Compound	Symmetry	Case	Method	Volume [Å³ per atom]	measured
BF2	P2_1/c	at 1 GPa	rev-vdW-DF2	12.1	BF2 (P21/c) at ambient pressure: volume = 14.07 Å³/atom (diffraction)
ordered SnS0.25Se0.5Te0.25	P2/m	at 1.5 GPa	GGA-PBEsol	26.1	-
CH3N3O2S	P-1	-	r2SCAN+D3(BJ)-ATM	11.2	volume = 11.45 Å³/atom (120 K, diffraction)
iridium cobalt palladium silicide (Ir2CoPdSi2)	P3m1	-	r²SCAN	13.2	-
magnesium boride (MgB4)	Pnma	-	GGA-PBEsol	8.8	volume = 9.04 Å³/atom (diffraction)
intermetallic IrAg6	I4/mmm	-	GGA-PBEsol	16.2	-
sodium hafnium nitride (NaHf2N3)	P-3m1	-	r²SCAN	12.5	-
Cs2AuBi	Cmcm	-1.5% biaxial strain in the (100) plane	MACE-MPA-0 (machine-learned potential)	45.1	-
lead bismuth oxide (PbBi2O6)	P-31m	at 7.5 GPa	MACE-MPA-0 (machine-learned potential)	15.1	-
gold silver antimonide (Au5AgSb)	P4/mmm	-1.5% biaxial strain in the (100) plane	PET-OMat-S (machine-learned potential)	20.1	-
plutonium iridium boride (PuIr3B2)	P6/mmm	+0.8% biaxial strain in the (0001) plane	MACE-MPA-0 (machine-learned potential)	13.7	-
intermetallic Fe3Rh2	P4/mmm	-	GGA-PBEsol	12.7	-
Ag6PNbS8	P-4m2	-	HSE	30.9	-
cobalt aluminum chloride (CoAlCl6)	C2/m	-	rev-vdW-DF2	21.0	-
ordered Cd0.5Hg0.5Se0.5Te0.5	Pmm2	+1% biaxial strain in the (010) plane	vdW-DF2	36.8	-
Mg2AgAlTe4	I-42m	-	vdW-DF-cx	32.2	-